{"compound": "Ba3SiO", "space_group": "Pnma", "method": "r2SCAN+rVV10", "average volume per atom [Å³ per atom]": 31.2}
{"compound": "Zr2RuPd2Bi2", "space_group": "I4/mmm", "method": "r2SCAN", "average volume per atom [Å³ per atom]": 21.6}
{"compound": "La4Zn3O4TeSe2S2", "space_group": "I-4m2", "method": "HSEsol", "average volume per atom [Å³ per atom]": 20.5}
{"compound": "Pb2InTe2Br", "space_group": "Immm", "method": "r2SCAN+rVV10", "average volume per atom [Å³ per atom]": 34.3}
{"compound": "Na3PtO4", "space_group": "I4/m", "method": "r2SCAN", "average volume per atom [Å³ per atom]": 13.3}
{"compound": "Ac2AsSe", "space_group": "P4/mmm", "method": "r2SCAN", "average volume per atom [Å³ per atom]": 32.4}
{"compound": "Ca3SnBr8", "space_group": "R-3m", "method": "r2SCAN+rVV10", "average volume per atom [Å³ per atom]": 32.6}
{"compound": "PdIn2I8", "space_group": "C2/m", "method": "r2SCAN+rVV10", "average volume per atom [Å³ per atom]": 41.5}
{"compound": "Ag3NbO4", "space_group": "P-1", "method": "r2SCAN", "average volume per atom [Å³ per atom]": 14.4}
{"compound": "Ta2WCo3Ga2As", "space_group": "C222", "method": "r2SCAN", "average volume per atom [Å³ per atom]": 14.9}
{"compound": "WReBe4", "space_group": "P63mc", "method": "r2SCAN", "average volume per atom [Å³ per atom]": 10.0}
{"compound": "WIr2", "space_group": "Pnma", "method": "r2SCAN", "average volume per atom [Å³ per atom]": 14.6}
{"compound": "LiVO2(OH)2", "space_group": "P1", "method": "r2SCAN+rVV10", "average volume per atom [Å³ per atom]": 10.6}
{"compound": "Ta4FeRu2", "space_group": "I4/mmm", "method": "r2SCAN", "average volume per atom [Å³ per atom]": 15.9}
{"compound": "MgZn17P4Se4S8", "space_group": "P-42m", "method": "r2SCAN+rVV10", "average volume per atom [Å³ per atom]": 19.7}
{"compound": "Na2Cu2MgZnTe4", "space_group": "P21/m", "method": "r2SCAN", "average volume per atom [Å³ per atom]": 26.2}
{"compound": "VFeSn", "space_group": "F-43m", "method": "r2SCAN", "average volume per atom [Å³ per atom]": 17.7}
{"compound": "zinc carbonate", "space_group": "P4122", "method": "r2SCAN", "average volume per atom [Å³ per atom]": 14.3, "observed": "ZnCO3 (R-3c): volume = 9.39 Å³/atom (diffraction)"}
{"compound": "Na4Sb2O5", "space_group": "Cm", "method": "PBEsol", "average volume per atom [Å³ per atom]": 14.9}
{"compound": "Ba4WO7", "space_group": "P21", "method": "HSE06", "average volume per atom [Å³ per atom]": 18.0}
{"compound": "KSbS2", "space_group": "P1", "method": "r2SCAN", "average volume per atom [Å³ per atom]": 30.4}
{"compound": "InAs3O9", "space_group": "P63/m", "method": "r2SCAN", "average volume per atom [Å³ per atom]": 17.3}
{"compound": "K2CdZnP2", "space_group": "Pmmn", "method": "r2SCAN", "average volume per atom [Å³ per atom]": 25.9}
{"compound": "LiSrAs", "space_group": "P-6m2", "method": "r2SCAN", "average volume per atom [Å³ per atom]": 23.9, "observed": "LiSrAs (Pnma): volume = 23.13 Å³/atom (295 K, diffraction)"}
{"compound": "LuSiBO5", "space_group": "P21/c", "method": "r2SCAN", "average volume per atom [Å³ per atom]": 10.2}
{"compound": "Cu4Zn", "space_group": "Immm", "system": "no spin", "method": "r2SCAN", "average volume per atom [Å³ per atom]": 11.8}
{"compound": "Co7Si18", "space_group": "R-3m", "method": "r2SCAN", "average volume per atom [Å³ per atom]": 13.5}
{"compound": "ScNb5C6", "space_group": "C2/m", "method": "r2SCAN", "average volume per atom [Å³ per atom]": 11.4}
{"compound": "KSr5Mn6O18", "space_group": "Cmcm", "method": "r2SCAN", "average volume per atom [Å³ per atom]": 11.6}
{"compound": "AgCuBeSiTe4", "space_group": "I-4", "method": "HSE06+D3", "average volume per atom [Å³ per atom]": 25.2}
{"compound": "Zr3Si3TeSe2", "space_group": "Cmm2", "method": "r2SCAN", "average volume per atom [Å³ per atom]": 20.7}
{"compound": "tantalum diselenide", "space_group": "P-62c", "method": "r2SCAN+rVV10", "average volume per atom [Å³ per atom]": 23.1, "observed": "TaSe2 (P63/mmc): volume = 21.75 Å³/atom (diffraction)"}